Within DFT (PBE), Ta5WC6(010) surface [Cmmm, orthorhombic] (13.4 Å film) is found to have a γ_surf of 1.5 J/m^2.
Li2NbBiO6 [R-3, rhombohedral] was studied in DFT (PBEsol), where its calculated band gap equals 1.5 eV.
A F-on-C substitution in Nb4WCN4 [P3m1, trigonal] (1 in 4) was studied in DFT (PBEsol), where its energy of substitution equals -0.7 eV.
C15 Au2Bi was studied in AM05, where its DOS near EF (about ±0.4 eV) equals 0.244 states/eV per atom.
ordered Hf0.25Ti0.75O2 [I-42m, tetragonal] was studied in PET-OMat-S+D3(BJ) (machine-learned potential) (remark: doubtful: the cell and its end members may not have kept one structure), where its enthalpy of mixing ΔH_mix from the P42/nmc end members HfO2 and TiO2 equals -7.181 meV per atom.
Within WC, Al8P6SbAs [R3m, rhombohedral] (remark: doubtful: it includes the strain energy of another functional's geometry) is found to have an enthalpy of mixing ΔH_mix from the R3m end members Al4P3As and Al4P3Sb of 2.432 meV per atom.
Within MACE-MPA-0 (machine-learned potential), Li2TaNbO6 [R3] is found to have an elastic tensor component C44 of 64.15 GPa, a Hill-averaged Poisson ratio of 0.235, a longitudinal wave velocity of the polycrystalline aggregate of 5.837 km/s, a transverse sound velocity vt of the polycrystalline aggregate of 3.436 km/s and an elastic Debye temperature θD of 510.1 K.
A neutral vacant C site (next to 2 C) in GeC3 [P-4m2, tetragonal] (32-atom cell) was studied in DFT (PBEsol) (remark: doubtful), where its total magnetization of the cell equals 0.449 Bohr magnetons and its highest spin moment of any atom equals 0.051 Bohr magnetons.
The (010) surface of Ga4AlAs5 [Cm] (8.2 Å film) was studied in PBE0@PBE, where its E_vac − E_VBM equals 5.8 eV.
Na4SnS4(001) surface [P-421c, tetragonal] (6.9 Å film) was studied in DFT-LDA, where its electron affinity (EA) equals 4.1 eV.
Within DFT (PBE), a neutral Al-on-As antisite defect (next to 2 Al and 2 In) in ordered In0.25Al0.75As [P-4m2, tetragonal] (32-atom cell) is found to have a calculated largest spacing between adjacent energy levels near the Fermi level of 0.223 eV.
When bulk WMoSe4 (alloy, P63/mmc) is measured, the smallest direct gap is 1.6 eV (80 K, reflectance). A sheet of WMoSe4 [Pmmn] (2 layers) was studied in HSE06 hybrid DFT, where its calculated Eg (direct) equals 1.842 eV.